Computed values

1. Ta16Al7SbO48 (Fmmm), without spin polarization: r2SCAN meta-GGA calculated band gap 0.27 eV
2. ZrHf5C6 (C2/m): r2SCAN meta-GGA calculated band gap 0.00 eV
3. RhLaS3 (Pnma): HSE06 hybrid DFT calculated band gap 1.27 eV
4. PtTe5 (P2/m): HSE06 with spin-orbit coupling calculated band gap 0.00 eV
5. Na2TiGeO5 (P4/nmm): HSE06 hybrid DFT calculated band gap 5.37 eV
6. MgGeTeO6 (P321): r2SCAN meta-GGA calculated band gap 3.12 eV
7. barium tetragermanate-type BaSi4O9 (P321): DD-RSH-CAM with spin-orbit coupling calculated band gap 8.71 eV
8. NbMo2O8 (P-3m1): r2SCAN meta-GGA calculated band gap 0.00 eV
9. CsVWO6 (Ima2): r2SCAN meta-GGA calculated band gap 2.79 eV
10. Rb2NaCeBr6 (Fm-3m): r²SCAN+rVV10 calculated band gap 1.03 eV
11. Re6CsSe8I3 (P21/c): HSE06 hybrid DFT calculated band gap 1.74 eV
12. MoCd31Se32 (Pm-3m): HSE06 hybrid DFT calculated band gap 0.00 eV
13. wurtzite lithium chloride: DD-r²SCANH calculated band gap 9.66 eV; vs measured: LiCl (Fm-3m): band gap = 9.4 eV
14. strontium aluminate (SrAl2O4) (P21): DD-RSH-CAM with spin-orbit coupling calculated band gap 8.28 eV; vs measured: optical gap = 6.5 eV (onset of fundamental absorption in VUV spectra)
15. VZr7Ba16O32 (P4/mmm): r²SCAN0 calculated band gap 4.55 eV
16. TiPb3O6 (Cmc21): G0W0 with spin-orbit coupling calculated band gap 2.20 eV
17. K2SnS2 (P21/c): r²SCAN+rVV10 calculated band gap 1.52 eV
18. CaSi2B2O8 (Pnma): an optimally tuned hybrid calculated band gap 9.68 eV
19. Ag2Lu (I4/mmm): r²SCAN+rVV10 calculated band gap 0.00 eV
20. ZrAuIn (F-43m): r2SCAN meta-GGA calculated band gap 0.58 eV
21. Mo8VCa7O32 (P1): r²SCANh calculated band gap 1.90 eV
22. ScBi7Ag8F32 (I4/mmm): r²SCAN0 calculated band gap 5.15 eV
23. CuKTe (P63/mmc): DD-r²SCANH with spin-orbit coupling calculated band gap 1.92 eV
24. GdS2H (P21/m): HSE06 hybrid DFT calculated band gap 3.03 eV